Na3P in Fm-3m by r²SCANh => volume 20.6 Å³ per atom [observed: Na3P (P63/mmc): volume = 23.32 Å³/atom (165 K, diffraction)]
rhombohedral O6Sr2TaZn in No. 148 by r²SCAN+D3 => density 6.91 g/cm³, energy above competing phases 65 meV/atom, states at Fermi level 0.31 per eV per atom
orthorhombic AlB6MgZr in No. 55 by r²SCAN => density 4.08 g/cm³, cohesive energy 5.79 eV/atom, states at Fermi level 0.156 per eV per atom
Ni2RhIr2 in C2/m by GGA-PBEsol => mean linear thermal expansion at 300 K in the full quasi-harmonic approximation by PBEsol 8.2 10⁻⁶/K, share of the positive part of the expansion at 300 K that modes with a negative Grüneisen parameter cancel, by PBEsol 0.00 %